Simulation summary

- orthorhombic Au1 Ni3 [Imm2], +0.5% (010) biaxial strain: LDA near-Fermi-level density of states (DOS, window half-width ≈ 0.2 eV) 1.744 states/eV per atom, Fermi-surface average of v_F 1.689 10⁵ m/s, spin polarization near the Fermi level -75.67 %, maximum local spin moment 0.530 Bohr magnetons
- CoCl2, sheet, +3.6% biaxial strain in its plane: PBE maximum local spin moment 2.528 Bohr magnetons, strain energy 14.00 meV/atom, mean normal membrane stress (tension positive) 1.609 N/m
- hexagonal Br1 Ca2 P1 [P-6m2]: PBEsol bulk modulus B_0 37 GPa
- tetragonal Ba1 Hf1 O6 Ti2 [P4/mmm]: MACE-MPA-0 (machine-learned potential) formation energy -2.86 eV atom⁻¹
- AlNbO4 [Pmma]: MACE-MPA-0 (machine-learned potential) (remark: without LO-TO splitting) highest optical phonon frequency at Γ 731 1/cm
- breithauptite (NiSb) [P63/mmc], uniaxially strained by +2% along [0001]: PBEsol (remark: without LO-TO splitting) highest optical phonon frequency at Γ 242 1/cm
- tetragonal Fe1 Nb1 O6 Sr2 [P4/mmm]: PBE (remark: not the ground state) ρ 5.461 g cm⁻³, avg. NN distance r_NN 2.117 Å, a-axis lattice constant 3.966 Å, c 8.119 Å, average distance from the Fe site to its 6 nearest neighbors 2.019 Å
- 2H-WSe2, at 2 GPa: LDA V/N 18.9 Å^3/atom; vs experiment: WSe2 (P63/mmc) at ambient pressure: volume 20.26 Å³/atom (diffraction)